1. IrIn2 (space group I4/mcm, tetragonal): PET-OMat-S (machine-learned potential) formation enthalpy -0.16 eV per atom
2. PtPd3As (space group C2/m): PET-MAD-S 1.6 (machine-learned potential) formation enthalpy -0.28 eV per atom
3. Rb4CuAu3O8 (space group Cm, monoclinic): MACE-MPA-0 (machine-learned potential) formation enthalpy -0.98 eV per atom
4. MgLuAlO4 (space group R3m): DFT-r2SCAN formation enthalpy -3.37 eV per atom
5. ScMnSi (space group P4/nmm, tetragonal): DFT-HSE06 (remark: doubtful: it includes the strain energy of another functional's geometry) formation enthalpy -0.42 eV per atom
6. monoclinic indium tantalate: DFT-HSE06 formation enthalpy -2.48 eV per atom
7. CuAg3Ge4P4S4 (space group R3m): DFT-r2SCAN formation enthalpy -0.18 eV per atom
8. Ga3AlP3As (space group Pm, monoclinic): MS2 (remark: doubtful: it includes the strain energy of another functional's geometry) formation enthalpy -0.46 eV per atom
9. ScNi4Au (space group F-43m, cubic): SCAN+rVV10 formation enthalpy -0.42 eV per atom
10. PbSn5Se5S (space group Cm, monoclinic): DFT (LDA) (remark: doubtful: it includes the strain energy of another functional's geometry) formation enthalpy -0.46 eV per atom
11. Au2AlGaGe2Se8 (space group C2, monoclinic): PET-MAD-S 1.6 (machine-learned potential) formation enthalpy -0.42 eV per atom
12. Ag3Sn (space group I4/mmm): r2SCAN+D3(BJ)-ATM formation enthalpy 0.03 eV per atom [measured: Ag3Sn (Pmmn): formation enthalpy -18.76 kJ/mol (298.15 K, solid-state EMF at 327-427 K)]
13. Ca2MgAg3 (space group P-3m1): DFT-HSE06 (remark: doubtful: it includes the strain energy of another functional's geometry) formation enthalpy -0.22 eV per atom
14. LaYAgCu (space group F-43m): WC (remark: doubtful: it includes the strain energy of another functional's geometry) formation enthalpy -0.20 eV per atom
15. Li2TeI6 (space group R-3, rhombohedral): PBEsol+D3(BJ) (remark: doubtful: it includes the strain energy of another functional's geometry) formation enthalpy -1.01 eV per atom
16. potassium germyl (space group P21/m, monoclinic): DFT-PBEsol formation enthalpy -0.15 eV per atom
17. Ba4Ni7PtP12 (space group P-1, triclinic): DFT-PBEsol formation enthalpy -0.76 eV per atom
18. LaYBi (space group P4/nmm): DFT (LDA) (remark: doubtful: it includes the strain energy of another functional's geometry) formation enthalpy -0.77 eV per atom
19. LiErS2 (space group R-3m, rhombohedral): DFT-PBEsol (remark: doubtful: the run may have ended in a false, metastable or unconverged electronic or spin state) formation enthalpy -1.71 eV per atom
20. OsRuAl4 (space group Pmc21, orthorhombic): DFT-r2SCAN formation enthalpy -0.59 eV per atom
21. Al7P4Sb2As (space group P1, triclinic): revTPSS formation enthalpy -0.39 eV per atom
22. CoZn8 (space group P-62m): PET-OMat-S (machine-learned potential) formation enthalpy 0.01 eV per atom
23. Mg3Zn5S3O2SeTe2 (space group Pmm2, orthorhombic): DFT-r2SCAN formation enthalpy -1.15 eV per atom
24. CaLaPTe (space group R3m, rhombohedral): DFT-PBEsol formation enthalpy -1.56 eV per atom
25. Ba3GeO (space group I4/mcm, tetragonal): DFT-r2SCAN formation enthalpy -1.53 eV per atom
26. FeCo3B2 (space group Fmm2, orthorhombic): RPA@PBEsol (remark: doubtful: it includes the strain energy of another functional's geometry) formation enthalpy -0.19 eV per atom
27. ZrTi6Ge4 (space group R-3m, rhombohedral): DFT-HSE06 (remark: doubtful: it includes the strain energy of another functional's geometry) formation enthalpy -0.66 eV per atom
28. Cd3SbBr3 (space group Pm-3m, cubic): SevenNet-0 (machine-learned potential) formation enthalpy -0.62 eV per atom
29. CaLa2Ag3Au3 (space group P-62m, hexagonal): PET-OMat-S (machine-learned potential) formation enthalpy -0.57 eV per atom
30. Ta4NbTe4 (space group I4/m): DFT-r2SCAN (remark: doubtful: it relaxed to a cell whose proportions differ from the given one's by over 8%) formation enthalpy -0.25 eV per atom
31. FeRh4ZnSnPb (space group I-4m2, tetragonal): BEEF-vdW (remark: doubtful: it includes the strain energy of another functional's geometry) formation enthalpy -0.18 eV per atom
32. NbPd12Al3 (space group P4/mmm, tetragonal): DFT-HSE06 (remark: doubtful: it includes the strain energy of another functional's geometry) formation enthalpy -0.74 eV per atom